Simulation summary

According to r2SCAN+D3(BJ), SiC [Cmmm] (+1.6% biaxial strain in the (001) plane) has an average volume per atom of 14.7 Å³ per atom. Experiment gives unstrained SiC (R3m) a volume of 10.33 Å³/atom (diffraction).
At the MACE-MPA-0+D3(BJ) (machine-learned potential) level, Zn2SSe [P3m1] shows an average volume per atom of 21.2 Å³ per atom.
According to SevenNet-0 (machine-learned potential), In3Ga2P4As [Imm2] (-1.5% biaxial strain parallel to (001)) has an average volume per atom of 24.2 Å³ per atom.
At the r2SCAN+D3(BJ)-ATM level, wurtzite cadmium(II) sulfide (uniaxial [0001] strain of +1%) shows an average volume per atom of 25.2 Å³ per atom. As measured, unstrained CdS (P63mc) has a volume of 25.12 Å³/atom (diffraction).
According to HSE, AgCd2GaO4 [I-42m] has an average volume per atom of 15.0 Å³ per atom.
At the MACE-MPA-0 (machine-learned potential) level, C3Si2 [I41/amd] shows an average volume per atom of 9.3 Å³ per atom.
According to mBEEF, LiGaSnS4 [I-4] has an average volume per atom of 24.0 Å³ per atom.
According to HSE, BaSrIn2N2 [Imma] has an average volume per atom of 22.4 Å³ per atom.
At the r²SCAN level, MgZnSe2 [P3m1] (-2% uniaxial strain along [0001]) shows an average volume per atom of 24.3 Å³ per atom.
According to r2SCAN-L, In7AlN4P4 [P3m1] has an average volume per atom of 19.8 Å³ per atom.
At the PBEsol+D3(BJ) level, magnesium metasilicate [Pmma] shows an average volume per atom of 10.4 Å³ per atom. In the lab, MgSiO3 (Pbca) shows a volume of 10.42 Å³/atom (diffraction).
According to LDA, AlRh [Cmmm] has an average volume per atom of 12.9 Å³ per atom.
At the PET-MAD-S 1.6 (machine-learned potential) level, PbHg3S4 [I-42m] shows an average volume per atom of 28.2 Å³ per atom.
At the vdW-DF-cx level, RbKMg2Sb2 [P4mm] shows an average volume per atom of 33.0 Å³ per atom.
According to optB86b-vdW, AlSiTe3 [C2/m] has an average volume per atom of 29.2 Å³ per atom.
According to LDA, Mg2LaZn2 [I4/mmm] (-3% biaxial strain parallel to (110)) has an average volume per atom of 20.8 Å³ per atom.
At the r²SCAN level, Zn3Al2S5Se [R3] (-1.5% biaxial strain parallel to (0001)) shows an average volume per atom of 20.8 Å³ per atom.
According to r2SCAN+D3(BJ)-ATM, Na2BaPtO4 [I-4m2] has an average volume per atom of 15.1 Å³ per atom.
At the rMS-RPBEl level, ScMnRhPt [F-43m] shows an average volume per atom of 15.9 Å³ per atom.
At the PET-OMat-S (machine-learned potential) level, Hg4Se2STe [Pm] shows an average volume per atom of 31.3 Å³ per atom.
According to SCAN+rVV10, 3R-gallium(II) selenide has an average volume per atom of 24.4 Å³ per atom. In experiments on GaSe (P63/mmc), the volume is 24.13 Å³/atom (diffraction).
At the r²SCAN level, GaAlPAs [R3m] shows an average volume per atom of 21.6 Å³ per atom.
According to optB86b-vdW, CdZn5Te6 [R3m] has an average volume per atom of 29.8 Å³ per atom.
According to GGA-PBEsol, Na2Au2Se3S [Amm2] has an average volume per atom of 23.1 Å³ per atom.